| compound | space group | case | theory | remark | V/N [Å3/atom] | experiment |
|---|---|---|---|---|---|---|
| LiTiRuAs | F-43m | - | DFT-LDA | - | 13.0 | - |
| AlB2N3 | Imm2 | pressure: 4 GPa | rSCAN | - | 7.1 | - |
| BaSr3O4 | Pm-3m | - | LDA+SOC | - | 17.3 | - |
| In2Ga2N3As | Pmm2 | (010)-plane biaxial strain: +1.2% | GGA-PBEsol | - | 16.0 | - |
| InAuNiSn | P3m1 | - | GGA-PBEsol | - | 19.2 | - |
| Zr3In2Ga | P4/mmm | - | r²SCAN | - | 20.9 | - |
| CaLaZn | I4mm | - | r²SCAN | - | 30.7 | - |
| Al3PAs2 | P3m1 | - | DFT-LDA | - | 21.6 | - |
| Ba2MoZnN | P4/mmm | - | HISS | doubtful | 27.5 | - |
| RhCuAl2 | Fm-3m | - | GGA-PBEsol | - | 13.1 | - |
| MoPt2 | Immm | (100)-plane biaxial strain: -1.6% | GGA-PBEsol | - | 14.6 | unstrained MoPt2 (Immm): volume = 15.06 Å³/atom (diffraction) |
| AgNO3 | R-3c | - | r²SCAN | - | 9.3 | AgNO3 (Pbca): volume = 12.97 Å³/atom (diffraction) |
| Sc2SbTe | P-6m2 | - | rSCAN | - | 26.0 | - |
| Ni2Ge | P63/mmc | +0.5% biaxial strain in the (11-20) plane | PET-OMat-S (machine-learned potential) | - | 11.9 | - |
| Zr2CuSb3 | P-4m2 | - | optB88-vdW | - | 22.5 | volume = 22.51 Å³/atom (diffraction) |
| SiC | Cm | pressure: 3 GPa | GGA-PBEsol | - | 10.3 | SiC (R3m) at ambient pressure: volume = 10.35 Å³/atom (diffraction) |
| GeC2Si5 | I-4 | - | HSE | - | 14.6 | - |
| Cu2ZnCl4 | P-42m | - | DFT-LDA | - | 19.7 | - |
| ScIrSn | F-43m | - | rev-vdW-DF2 | - | 21.3 | - |
| Mg2SnSiO6 | R3 | - | r²SCAN | - | 9.9 | - |
| Ti4V2C3 | P31m | - | optB88-vdW | - | 12.3 | - |
| Y2GaAlN4 | I-4 | - | PET-OMat-S (machine-learned potential) | - | 13.3 | - |
| NaGaS2 | P-3m1 | - | GGA-PBEsol | - | 18.5 | - |
| In4GaN5 | Imm2 | - | PET-OMat-S (machine-learned potential) | - | 15.2 | - |